Ni2ZnGa (P4/mmm); SevenNet-0 (machine-learned potential) (remark: doubtful: it relaxed to a cell whose proportions differ from the given one's by over 8%); G_VRH 28.32 GPa; Hill-averaged Young's modulus 79.81 GPa; elastic stiffness c11 176.1 GPa; elastic stiffness c12 120.8 GPa; elastic stiffness c13 142.4 GPa; elastic stiffness c33 156.0 GPa
silica (Cc), (010)-oriented surface, 8.8 Å film; PBE+D3(BJ); calculated minimum vertical band gap 1.557 eV [measured: bulk SiO2 (P42/mnm): optical gap = 8.75 eV (single crystal, 290 K, optical absorption threshold)]